formula & space group & case & experimental value & functional & remark & result \\
\hline
spinel CdIn2O4 & Fd-3m & on the r2SCAN structure & - & B3LYP & - & computed energy band gap 2.8 eV \\
wolframite-type FeWO$_4$ & - & - & a = 4.742, b = 5.716, c = 4.971 Å (single crystal, 300 K, single-crystal XRD, on the paper's own axes) & revPBE & - & lattice parameter along the a axis 4.775 Å; b-axis length 5.790 Å; c-axis lattice parameter 5.007 Å; lattice angle β 89.40 ° \\
HfGeO$_4$ & I4$_1$/a & structure relaxed at the r²SCAN level & bulk modulus 242 GPa (high-pressure angle-dispersive powder X-ray diffraction) & RPA & - & compression modulus 246 GPa \\
alpha-GaTe & - & - & highest zone-centre phonon 284 cm⁻¹ (Raman scattering) & r²SCAN+D3 & without LO-TO splitting & maximum zone-center phonon frequency (no LO-TO splitting) 286 1/cm \\
TlAsSe₂ & P2₁/c, monoclinic & - & - & BLYP & it relaxed far from the starting structure & formation enthalpy -0.3 eV per atom \\
full-Heusler Ru$_2$VSi & - & - & - & HSEsol & in its own antiferromagnetic order & net magnetic moment μ 0.0 μ_B/atom \\
Fe$_2$As & P4/nmm & - & bulk modulus 168.6 GPa (high-pressure synchrotron X-ray diffraction) & r²SCAN, Reuss's bound, as under hydrostatic pressure & - & compression modulus 109 GPa \\
Na$_2$In$_2$GeS$_6$ & Cc & geometry from r2SCAN plus rVV10 nonlocal correlation & band gap 3.17 eV (powder, 298 K, UV-vis diffuse reflectance) & mBJ & - & computed minimum direct band gap 3.46 eV \\